Calculated properties

Calculations on Cs2LiBiCl6 (Fm-3m) with optB88-vdW yield a volume of 30 Å³/atom.
Experimentally, RbIO3 (R3m) has a band gap of 4.0 eV (powder). With DFT-LDA, we obtain for RbIO3 (R3m) a calculated band gap E$_{g}$ of 1.7 eV.
With GGA-PBEsol, we obtain for tetragonal CuAgTa$_{2}$ (P4mm) (remark: doubtful: the cell is unstable against strain in DFT) a second-order elastic constant C$_{11}$ of 168.5 GPa, a second-order elastic constant C$_{12}$ of 218.5 GPa, a second-order elastic constant C$_{13}$ of 135.8 GPa, a second-order elastic constant C$_{33}$ of 268.7 GPa and a second-order elastic constant C$_{44}$ of 82.92 GPa.
With PET-OMAD-S (machine-learned potential), we obtain for wurtzite ZnO (P63mc) (-1% biaxial strain in the (10-10) plane) a strain energy per atom of 1.340 meV atom⁻¹ and a mean in-plane stress σ$_{∥}$ (positive = tensile) of -1.799 GPa.
With r²SCAN, we obtain for K3TaSeTe3 (R3m) (+1.6% uniaxial strain along [1-100]) a volume of 38 Å³/atom.
With DFT-LDA, we obtain for orthorhombic ZnHgBeTe$_{3}$ (Imm2) a calculated lowest direct band-gap energy E$_{dir}$ of 0.871 eV.
With MACE-MPA-0 (machine-learned potential), we obtain for orthorhombic Al$_{3}$NP$_{2}$ (Imm2) an enthalpy of formation of -0.8 eV/atom.
Calculations on cubic Co$_{3}$Ge (Pm$\bar{3}$m) with GGA-PBEsol yield a magnetic moment of 0.7 μB/atom.
Calculations on tetragonal NiW (P4/mmm) with DFT-LDA yield an enthalpy of formation of 0.0 eV/atom.
Calculations on trigonal GeSi$_{6}$C (P3m1) with optB86b-vdW yield an average DOS within approximately ±0.2 eV of the Fermi level of 0.113 states/eV per atom.
Measurements on unstrained HZnOF (Pna21) find an optical gap of 3.25 eV (298 K, indirect transition assumed in Tauc analysis, UV-Vis Tauc plot). With HSE, we obtain for HZnOF (Pnma) (+4.5% shear strain between [100] and [010]) a calculated band gap E$_{g}$ of 4.8 eV.
With PET-OMat-S (machine-learned potential), we obtain for rhombohedral diniobium nitride (R$\bar{3}$m) (at a pressure of 8 GPa) a volume of 13 Å³/atom.
In the lab, GeO2 (rutile, P42/mnm) shows an optical gap of 5.35 eV (direct-allowed transition). With HSE, we obtain for alpha-cristobalite germanium oxide (P4$_{1}$2$_{1}$2) a calculated band gap E$_{g}$ of 5.6 eV.
With r2SCAN+rVV10, we obtain for monoclinic Cr$_{2}$PbI$_{6}$ (C2/m) a volume of 36 Å³/atom.
Calculations on tetragonal ScGaAg$_{2}$S$_{4}$ (I$\bar{4}$) with PET-OMAD-S (machine-learned potential) (remark: without LO-TO splitting) yield a highest phonon wavenumber at q = 0 (without LO–TO splitting) of 358 1/cm.
Experimentally, unstrained SnNb2O6 (C2/c) has an optical gap of 2.3 eV (powder, diffuse reflectance). Calculations on foordite (tin niobate) (-3.6% uniaxial deformation along [100], cell otherwise fixed) with HSE yield a calculated band gap E$_{g}$ of 2.3 eV.
With GGA-PBEsol, we obtain for Mg2Si (Fm-3m) (+2% uniaxial strain along [111], other dimensions held) a strain energy per atom of 2.978 meV atom⁻¹ and an axial stress under uniaxial loading (tensile positive) of 2.222 GPa.
Calculations on tetragonal Ga$_{2}$Mo$_{2}$LaC (P4/mmm) with r²SCAN yield an enthalpy of formation of -0.4 eV/atom.
With r²SCAN, we obtain for monoclinic LiO$_{8}$ (Cm) (shear strain of +3% between the [010] and [100] directions) (remark: doubtful: two programs disagree under PBEsol) an average nearest-neighbor distance of 1.315 Å, a minimum first-shell coordination distance d$_{min}$ of O of 1.210 Å and a d$_{max}$ from O to its first coordination shell of 1.235 Å.
Calculations on Zr4CN3 (Amm2) with r²SCAN yield an average DOS within approximately ±0.2 eV of the Fermi level of 0.605 states/eV per atom.
With HSE, we obtain for tetragonal MgBeGeTe$_{4}$ (I$\bar{4}$) a calculated lowest direct band-gap energy E$_{dir}$ of 1.866 eV.
With GGA-PBEsol, we obtain for tetragonal Mg$_{2}$BaSi$_{2}$ (I4/mmm) an enthalpy of formation of -0.4 eV/atom.
With DFT-LDA, we obtain for Pt3Se8 (R-3) a volume of 19 Å³/atom.
Calculations on tetragonal ZrSi$_{3}$C$_{4}$ (P$\bar{4}$m2) with DFT-LDA (remark: doubtful: it includes the strain energy of another functional's geometry) yield an enthalpy of formation of 0.0 eV/atom.
Calculations on orthorhombic Al$_{3}$InP$_{3}$As (Pmm2) (at a pressure of 4.5 GPa) with r²SCAN (remark: without LO-TO splitting) yield a highest phonon wavenumber at q = 0 (without LO–TO splitting) of 471 1/cm.
With HSE, we obtain for Bi2Ti4O11 (C2/m) (+2% biaxial strain in the (001) plane) a lowest optical-branch frequency at the BZ center (negative for an imaginary mode) of -79.93 1/cm.
Calculations on hexagonal Ag$_{2}$Cs$_{2}$SeTe (P$\bar{6}$m2) with AM05 (remark: without LO-TO splitting) yield a highest phonon wavenumber at q = 0 (without LO–TO splitting) of 159 1/cm.
Calculations on CaPdRhP2 (I-4m2) with GGA-PBEsol yield an electron-phonon resistivity at 300 K of 26 micro-ohm cm.
Calculations on tetragonal Co$_{2}$GeS$_{4}$ (I$\bar{4}$2m) with PET-OMat-S (machine-learned potential) (remark: doubtful: it relaxed to a cell whose proportions differ from the given one's by over 8%) yield a lowest optical-branch frequency at the BZ center (negative for an imaginary mode) of 105.3 1/cm.
With GGA-PBEsol, we obtain for trigonal lithium indium sulfide (P$\bar{3}$m1) a G$_{VRH}$ of 27.07 GPa, an aggregate Young's modulus Y (VRH) of 69.41 GPa, a second-order elastic constant C$_{11}$ of 117.1 GPa, a second-order elastic constant C$_{12}$ of 46.15 GPa and a second-order elastic constant C$_{13}$ of 18.13 GPa.
With r²SCAN, we obtain for MoSi2-type PdTi$_{2}$ (I4/mmm) (-4.5% biaxial strain in (100), no Poisson relaxation) an average nearest-neighbor distance of 2.654 Å, a minimum first-shell coordination distance d$_{min}$ of Pd of 2.654 Å and a d$_{max}$ from Pd to its first coordination shell of 2.654 Å.
Calculations on rhombohedral HfGa$_{2}$MgO$_{6}$ (R3) (+2.4% [11$\bar{2}$0] uniaxial strain) with MACE-MPA-0 (machine-learned potential) yield a strain energy per atom of 3.902 meV atom⁻¹ and an axial stress under uniaxial loading (tensile positive) of 4.835 GPa.